compound, space group, theory, atomic volume [Å³ per atom], lab value
Y₆In₂O, Fm3̄m, r2SCAN, 25.4, -
Pd₃Tl, Pm3̄m, r2SCAN, 16.6, Pd3Tl (I4/mmm): volume = 16.11 Å³/atom (diffraction)